Computed values

Crystal, Symmetry, System, lab value, Theory, Remark, Result
Sc5AsTe5, C2/m, (101) surface, -, r2SCAN+rVV10, -, specific surface energy 0.60 J/m2
Bi1 O7 Sc3, "Cmcm, #63", -, -, DFT-HSE06, -, computed energy band gap 3.35 eV
O3 S1 Zn1, "Pnma, #62", -, -, DFT-r2SCAN, -, "κ_L along a at 300 K (BTE, r2SCAN) 1.74 W/(m K); b-axis lattice thermal conductivity at 300 K from the Boltzmann transport equation with r2SCAN 1.95 W/(m K); c-axis lattice thermal conductivity at 300 K from the Boltzmann transport equation with r2SCAN 1.64 W/(m K); mean free path above which phonons carry half of the heat at 300 K (Boltzmann transport, r²SCAN) 6.9 nm; mean κ_lat at 300 K with no phonon–isotope scattering (r2SCAN phonon BTE) 1.79 W/(m K); 4ph scattering rate Γ_4ph normalised by the total rate for heat-carrying modes at 300 K (BTE with r2SCAN force constants) 13.9 %"
Ir1 Ni7, "Fm-3m, #225", -, -, DFT-PBEsol, -, bulk elastic modulus 242 GPa
C1 O1 Sc2, "R-3m, #166", -, -, r2SCAN+rVV10, -, net magnetic moment μ 0.00 μB per atom
chalcopyrite CdGeP2, -, carriers: electrons, -, "PBEsol, with the gap widened to HSE06's", -, ion-clamped dielectric constant (E_g increased to the HSE06 value) 10.2; static dielectric constant with the band gap corrected to the HSE06 value 12.6
GdZnAl, P63/mmc, -, -, DFT-r2SCAN, -, density ρ 6.58 g/cm^3; energy above the convex hull of competing phases 15 meV per atom; cohesive energy E_c 3.50 eV atom⁻¹; total DOS at the Fermi energy 0.44 per eV per atom
Al1 Cd3 In1 O6, "R3m, #160", temperature: 300, -, Boltzmann equation in the hybrid HSE06, -, "mean phonon thermal conductivity at 300 K from Boltzmann transport with the HSE06 hybrid functional 7.57 W/(m K); smallest principal value of the HSE06 BTE lattice thermal conductivity tensor at 300 K 3.34 W/(m K); lattice thermal conductivity anisotropy ratio κ_max/κ_min at 300 K (BTE, HSE06) 2.90; mode-averaged relative phonon linewidth ⟨Γ/ω⟩ (HSE06 + BTE, 300 K) 2.30 %; HSE06 BTE fraction of phonon thermal conductivity arising from intermode tunneling at 300 K 3.25 %"
TiGeO4, Cmmm, -, -, DFT-HSE06, -, net magnetic moment μ 0.00 μB per atom
Li1 O6 Sb1 Te1, "P-31c, #163", -, -, strained cells' stresses (r2SCAN), -, longitudinal elastic constant c_l (input to AMSET) 122 GPa
Ag5 Mg1, "Cmmm, #65", -, -, revTPSS, -, ΔE_f -0.10 eV atom⁻¹
Ga2 Ge1 N4 Zn1, "Pmn21, #31", temperature: 300, -, DFT-r2SCAN, -, "lattice thermal conductivity along the most conductive direction at 300 K (r2SCAN) 98.01 W/(m K); mean κ_lat at 300 K with no phonon–isotope scattering (r2SCAN phonon BTE) 100.92 W/(m K); 4ph scattering rate Γ_4ph normalised by the total rate for heat-carrying modes at 300 K (BTE with r2SCAN force constants) 3.7 %; mean free path above which phonons carry half of the heat at 300 K (Boltzmann transport, r²SCAN) 584.4 nm; κ_L along a at 300 K (BTE, r2SCAN) 89.18 W/(m K); b-axis lattice thermal conductivity at 300 K from the Boltzmann transport equation with r2SCAN 90.49 W/(m K)"
ε-Fe5Al8, -, -, -, "r2SCAN+DMFT at 600 K with a fixed double counting, paramagnetic, with an assumed rate for phonons", -, ρ_DMFT(600 K) 186 μΩ cm
Be1 Te2 Zn1, "P-4m2, #115", -, -, "AMSET without the carriers' screening of phonons (r2SCAN's bands fitted to HSE06's, with spin-orbit coupling)", -, "μ_e (AMSET, 300 K) 207 cm² V⁻¹ s⁻¹; maximum n-type power factor at 300 K (AMSET) 3.8 μW/(cm K²); AMSET-predicted Seebeck coefficient α at 300 K for 10¹⁹ cm⁻³ electron doping -164 uV/K; maximum figure of merit zT under electron doping at 300 K using an assumed lattice thermal conductivity 0.11; AMSET electron mobility along the second-best axis at 300 K 168 cm² V⁻¹ s⁻¹; intrinsic electron–polar-phonon scattering rate at 300 K 24.2 per ps"
CuPS, Pnma, -, -, r2SCAN+rVV10, -, "mean free path above which phonons carry half of the heat at 300 K (Boltzmann transport, r²SCAN) 151.4 nm; 4ph scattering rate Γ_4ph normalised by the total rate for heat-carrying modes at 300 K (BTE with r2SCAN force constants) 9.0 %"
Ca2 Ga1 N4 P1, "Pmn21, #31", -, -, DFT-HSE06, -, ΔE_f -0.82 eV atom⁻¹
Au5 Sr7, "C2/m, #12", -, -, DFT-r2SCAN, -, bulk elastic modulus 30 GPa
chalcopyrite CuGaTe2, I-42d, -, "thermal conductivity 6.7 W/(m K) (300 K, less the electrons' part, lattice part)", Boltzmann equation in r2SCAN, -, "wave-like tunneling fraction of the lattice thermal conductivity at 300 K from the Boltzmann transport equation with r2SCAN 1.26 %; κ_ph anisotropy ratio (max/min, 300 K, r2SCAN-BTE) 1.00; minimum over directions of the lattice thermal conductivity κ_l at 300 K from r2SCAN Boltzmann transport 11.71 W/(m K); ⟨Γ/ω⟩ (phonon BTE, r2SCAN, 300 K) 1.03 %; directionally averaged lattice thermal conductivity κ_L at 300 K from the r2SCAN phonon BTE 11.73 W/(m K); mean phonon thermal conductivity κ_ph at 300 K and 20 nm grain size calculated with the r2SCAN functional 2.52 W/(m K)"
La12 Ni6 Sb1, "Im-3, #204", "(100) face, treated as non-magnetic", -, DFT-r2SCAN, -, work function 2.84 eV
B2 C3 Th3, "P2/m, #10", -, -, DFT-r2SCAN, -, cell volume per atom 16.2 Å^3/atom
Ru4Rh5, I4/mmm, (100) surface, -, DFT-r2SCAN, -, work function 4.44 eV
Ge2 In1 Y2, "P4/mbm, #127", -, -, DFT-r2SCAN, -, computed energy band gap 0.00 eV
orthorhombic BaSi2, Pnma, (210) surface, -, DFT-r2SCAN, -, specific surface energy 0.48 J/m2
double perovskite Ba2CoWO6, -, -, -, "Meep, on r2SCAN with the gap of HSE06", -, wire-grid extinction ratio (ER) at λ = 193 nm 28.3 dB; wire-grid transmission for the passed polarisation at 193 nm 29 %
Al1 F5 Fe1, "Immm, #71", -, -, r2SCAN+U, -, computed energy band gap 3.81 eV
Mn, Im-3m, -, "Mn (β, P4332): formation enthalpy 2 kJ/mol, or 0.021 eV/atom (298 K)", r2SCAN+rVV10, -, ΔE_f 0.00 eV atom⁻¹
Ca1 Nb4 O12 V1, "P1, #1", -, -, Boltzmann equation in r2SCAN+U, without scattering by spins, "ratio of κ_ph along the most conductive direction to that along the least conductive (300 K, Boltzmann equation, r²SCAN+U) 1.52; lattice thermal conductivity along the least conductive direction at 300 K (BTE, r2SCAN+U) 2.74 W/(m K); average lattice thermal conductivity at 300 K from the Boltzmann transport equation with r2SCAN+U 3.50 W/(m K)"
clinobarylite (BaBe2Si2O7), -, -, -, DFT-r2SCAN, -, bulk elastic modulus 93 GPa
Ge2 I3 La4, "P-3m1, #164", -, -, isotropic Eliashberg theory in r2SCAN, -, T_c (isotropic Migdal–Eliashberg) 0.0 K
Ti3GeO8, Amm2, -, -, DFT-r2SCAN, without LO-TO splitting, highest optical phonon frequency at Γ 819 cm⁻¹
Sc3Mg4Al, Immm, -, -, DFT-r2SCAN, -, "ρ(300 K) for 8 nm × 8 nm wire (r2SCAN, SOC-corrected where applicable) 40.8 μΩ cm; Drude momentum relaxation time of electrons at 300 K in r2SCAN, with any spin-orbit coupling correction included 16.2 fs; Ziman resistivity ρ_e-ph at T = 77 K (r²SCAN plus SOC correction, if any) 3.97 μΩ cm; ħω_p (r2SCAN, incl. any SOC correction) 3.29 eV; temperature coefficient of the phonon-limited resistivity at 300 K (r2SCAN, with any spin-orbit correction) 0.370 % per K; resistivity anisotropy ρ_max/ρ_min 1.61"
Ag1 Co1 Zr4, "P4/mmm, #123", -, -, DFT-r2SCAN, -, "transport spin polarization (negative if minority spins dominate) 0.00 %; minimum plasma frequency over all directions 1.90 eV; largest plasma energy ħω_p along any direction 3.65 eV; bulk resistivity times mean free path, ρ_0λ 21.0 10⁻¹⁶ Ω m²; product of bulk resistivity and mean free path along the most favourable axis 15.7 10⁻¹⁶ Ω m²; resistivity × electron MFP, worst axis 65.3 10⁻¹⁶ Ω m²"